DFT results

Calculations on Co₆TaHfSc₄ (I4/mmm) with HSE06 yield a volume per atom of 16 Å3/atom.
When unstrained HfSiO4 (I41/amd) is measured, the volume is 10.73 Å³/atom (diffraction). Calculations on zircon-type hafnium orthosilicate (uniaxially strained by +0.5% along [001]) with PBEsol yield a volume per atom of 11 Å3/atom.
With PBEsol, we obtain for Ag3CuRu2 (Amm2) (-1.5% biaxial strain in the (001) plane) a volume per atom of 15 Å3/atom.
With PET-OMat-S (machine-learned potential), we obtain for AuRuZr₄ (P4/mmm) a lowest optical phonon frequency at Γ (imaginary shown as negative) of 59.81 cm^-1.